First-principles data

[r2SCAN] CuZnSc2GaO6 (R3m): volume = 12 Å³ per atom
[r2SCAN] tantalum germanide TaGe2 (I4/mmm): volume = 16 Å³ per atom; vs measured: TaGe2 (P6222): volume 15.79 Å³/atom (diffraction)
[r²SCAN+rVV10] CoO(OH) (P63mc), no spin: volume = 8 Å³ per atom; vs measured: CoO(OH) (P63/mmc): volume 7.77 Å³/atom (diffraction)
[HSE06] potassium sodium tantalum oxide KNaTa2O6 (R3m): volume = 12 Å³ per atom
[r2SCAN] ReSi2 (I4/mmm), no spin: volume = 13 Å³ per atom; vs measured: ReSi2 (I4/mmm): volume 12.58 Å³/atom (diffraction)
[r2SCAN] LaAg2In (Fm-3m): volume = 23 Å³ per atom; vs measured: volume 22.90 Å³/atom (diffraction)
[r²SCAN+D4] Ta4AsSe8 (R3m), no spin: volume = 26 Å³ per atom
[r²SCAN+D4] 2H-MoTe2 (P6_3/mmc): volume = 26 Å³ per atom; vs measured: volume 24.96 Å³/atom (diffraction)
[r2SCAN] cubic Laves phase HfCo2: volume = 14 Å³ per atom; vs measured: volume 13.68 Å³/atom (diffraction)
[r²SCAN+rVV10] cesium calcium hydride Cs7Ca2H11 (I4/mmm): volume = 25 Å³ per atom
[HSE06] BiGe7O15F (P1): volume = 17 Å³ per atom
[r2SCAN] scandium titanium carbide Sc3TiC2 (R-3m): volume = 16 Å³ per atom
[r²SCAN+rVV10] lanthanum gallium fluoride LaGaF (R-3m): volume = 20 Å³ per atom
[r2SCAN] niobium vanadium oxide Nb2VO6 (P4_2/mnm): volume = 11 Å³ per atom
[r²SCAN+rVV10] Li8PbHg4Sn3Te16 (P-4m2), spin polarisation off: volume = 32 Å³ per atom
[r2SCAN] Zn5Ga10Ge5As6P14 (P1): volume = 21 Å³ per atom
[PBEsol] ZrGeSb (P4/nmm): volume = 21 Å³ per atom
[r2SCAN] yttrium tantalum oxide YTa3O9 (P2_1/m): volume = 12 Å³ per atom
[HSE06+D3] SiS2 (P4_2/nmc): volume = 21 Å³ per atom; vs measured: SiS2 (I-42d): volume 21.34 Å³/atom (diffraction)
[HSE06] manganese oxide Mn2O3 (C2/c): volume = 10 Å³ per atom; vs measured: Mn2O3 (Ia-3): volume 10.45 Å³/atom (diffraction)
[r2SCAN] indium rhenium nitride InRe3N6 (P-62m): volume = 12 Å³ per atom
[r2SCAN] Nb2B3Sb (Cmmm): volume = 14 Å³ per atom
[HSE06+D3] potassium magnesium bismuth telluride KMg2BiTe (Pnma): volume = 29 Å³ per atom
[r2SCAN] rubidium scandium oxide RbSc15O4 (P-6m2): volume = 20 Å³ per atom